First-principles data

Task: estimate the SCAN+rVV10 result for tetragonal Ni2Al3 (space group #139).
Answer: mean atomic volume 12.3 Å^3/atom

Q: What does PBEsol give for hexagonal WC (space group P-6m2) (+1.5% biaxial strain in the (11-20) plane)?
A: The mean atomic volume is 10.5 Å^3/atom.
Measurements on unstrained WC (P-6m2) find a volume of 10.38 Å³/atom (300 K, diffraction).

Q: What does LDA give for bcc Cr?
A: The N(E) within ~0.2 eV of EF is 0.678 states/eV per atom and the mean Fermi velocity ⟨vF⟩ is 5.521 10⁵ m/s.

Q: What does PBEsol give for rhombohedral double perovskite Ba2BiTaO6 (+1.2% shear strain between [1-100] and [0001])?
A: The energy relative to the unstrained structure is -0.137 meV/atom and the shear stress τ is 0.189 GPa.

Q: What does r²SCAN give for SrCd2YTe4 (space group P2/m)?
A: The average of the 6 shortest interatomic distances from the Cd site is 3.157 Å.

Q: What does HSE06 give for tetragonal V2Al (space group #139) (on the lattice of Nb2Al)?
A: The Debye temperature from elastic constants is 448.6 K.

Task: estimate the HLE17 result for Zn3SeTe2 (space group C222) (+0.75% biaxial strain in the (001) plane).
Answer: hole conductivity effective mass (directional harmonic mean) 0.373 m_e

Q: What does PET-OMAD-S (machine-learned potential) give for monoclinic Ag2Au6GaSb (space group #5)?
A: The wavenumber of the lowest-lying optical phonon at the Brillouin zone centre (negative if imaginary) is 22.44 cm⁻¹.

Q: What does r²SCAN give for Mo3Co2NiSi3 (space group P3m1) (-1% uniaxial strain along [1-100])?
A: The N(E) within ~0.2 eV of EF is 0.527 states/eV per atom, the energy relative to the unstrained structure is 0.395 meV/atom and the uniaxial normal stress (compression negative) is -1.023 GPa.

Task: estimate the LDA result for Mg2HfAu2Ga2 (space group R-3m).
Answer: calculated electronic band gap 0.00 eV

Q: What does HSE06 give for tetragonal La2Ti2O5Se2 (space group #139)?
A: The strong optical absorption onset E_onset at 10 μm⁻¹ is 3.106 eV, the reflectance R at λ = 589 nm is 21.60 %, the refractive index at 589 nm is 2.735, the imaginary refractive index (589 nm) is 0.056, the refractive index at 193 nm is 1.851 and the imaginary refractive index (193 nm) is 1.375.

Task: estimate the PBEsol result for tetragonal RuRhCo2Al4 (space group #139) (+1.5% biaxial strain in the (001) plane).
Answer: mean atomic volume 12.5 Å^3/atom